Simulation summary

crystal, symmetry, functional, cell volume per atom [Å³ per atom], experiment
AuInSe2, R-3m, r2SCAN, 28, -
Na2CuZnAl3Si2, Imm2, r2SCAN, 19, -
Zn9O8(OH)F, P21, HSE06+D3, 11, -
Ruddlesden-Popper barium orthoplumbate, -, r2SCAN+rVV10, 18, volume = 17.53 Å³/atom (diffraction)
CdInAlGeP4, I-4, HSE06, 23, -
selenium dioxide (SeO2), Pbcm, r2SCAN, 15, "SeO2 (P42/mbc): volume = 14.65 Å³/atom (173 K, diffraction)"
HfTaB4, Cmcm, r2SCAN, 9, -
LiV4Zn3, C2/m, r2SCAN, 13, -
NiAu6Zn, Fm-3m, r2SCAN, 16, -
NiCu12Ga3, Im-3m, r2SCAN-L, 12, -
ordered ScSe0.2S0.8, R-3m, r2SCAN, 18, -
CaPd9Hg2, I4/mmm, r2SCAN, 16, -